Simulation summary

HSE06+D3(BJ) run on C4H8N2OS [P2_1/c], pressurized to 2 GPa finished: V/N = 8 A^3/atom [experimental value: C4H8N2OS (P21/c) at ambient pressure: volume 10.29 Å³/atom (298 K, diffraction)]
SCAN run on Sr2FeZnO6 [Fm-3m], pressurized to 9 GPa finished: mean density of states in a window of roughly ±0.2 eV centred on EF = 0.407 states/eV per atom, spin polarisation in the vicinity of the Fermi level = -90.35 %, largest on-site spin moment = 2.346 μB
optB88-vdW run on TiIr2 [Fd-3m] finished: heat of formation = -0.4 eV atom⁻¹
DFT-r2SCAN run on HfV2WO10 [P4], pressurized to 2.5 GPa finished: strong-absorption onset (α = 10 μm⁻¹) = 3.420 eV, reflectivity at 589 nm = 20.55 %, real part of the complex refractive index at 589 nm = 2.656, extinction coefficient k at 589 nm = 0.074, real part of the complex refractive index at 193 nm = 2.011, extinction coefficient k at 193 nm = 1.030